DFT results

crystal; symmetry; case; theory; remark; computed band gap [eV]; experiment
V₂WFe; #225; (110)-oriented surface, 10.4 Å film; r2SCAN+rVV10; doubtful; 0.0; -
V₅Cr₄; #139; (110)-oriented surface, 18.4 Å film; HSEsol; -; 0.0; -
ZnWO₄; #14; (010)-oriented surface, 11.7 Å film; HISS; doubtful: the cells may differ in a second way, such as a distortion that only some of them made, so their differences needn't come from the stated change; 4.6; -
alpha-cristobalite SiO₂; #92; -; N12-SX; -; 7.7; SiO2 (phase not stated): band gap 9.0 eV (300 K)
SrIrNiZn; #160; -; HSE06 hybrid DFT; -; 0.0; -
AgInSn₃; #12; (001)-oriented surface, 17.4 Å film; HSE06 hybrid DFT; -; 0.0; -
LaAu₂ZnGa; #22; -; HSE06 hybrid DFT; -; 0.0; -
Sc3S2; R-3c; (0001) surface, 11.7 Å film; HSE06 hybrid DFT; -; 0.0; -
SrSeO₄; #88; (001)-oriented surface, 9.1 Å film; HSE06 hybrid DFT; -; 5.8; -
Li2BaSiSTe3; Cm; -; HSE06 hybrid DFT; -; 1.6; -
KAg₃Te₂; #12; -; TM; -; 0.3; -
Mg₃Y₃PdAgAl; #174; -; HSE06 hybrid DFT; -; 0.0; -
In; I4/mmm; -; r2SCAN+D3(BJ); -; 0.0; band gap 0 eV (a metal, no gap)
PtPd8; I4/mmm; (001) surface, 5.8 Å film; HSE06 hybrid DFT; -; 0.0; -
HgZnSSe; #6; (010)-oriented surface, 6.0 Å film; HSE06 hybrid DFT; -; 2.4; -
IrNiCu2Ag3; Cm; -; HSE06 hybrid DFT; -; 0.0; -
CsKNaP; #164; (101̄0)-oriented surface, 4.5 Å film; HSE06 hybrid DFT; -; 0.2; -
AgCuAl2S4; I-42m; (100) surface, 13.3 Å film; sX-LDA; -; 1.4; -
Cu4Rh2Ti5Al; I4mm; -; GGA-PBEsol; -; 0.0; -
Mg₅Bi; -; film with its surfaces parallel to the (101̄0) planes, about 8 Å thick ({11-20} on the underlying hexagonal axes); HSEsol; -; 0.0; -
SrGaN; #129; (100)-oriented surface, 9.4 Å film; HSE06 hybrid DFT; -; 0.0; -
TiTa5; P21/m; (100) surface, 10.7 Å film; HISS; -; 0.0; -
LaPtAuSi₂; #129; (100)-oriented surface, 10.8 Å film; HISS+SOC; -; 0.0; -
Fe₂Co₃Pd₃; #156; (112̄0)-oriented surface, 6.6 Å film; HSE06 hybrid DFT; -; 0.0; -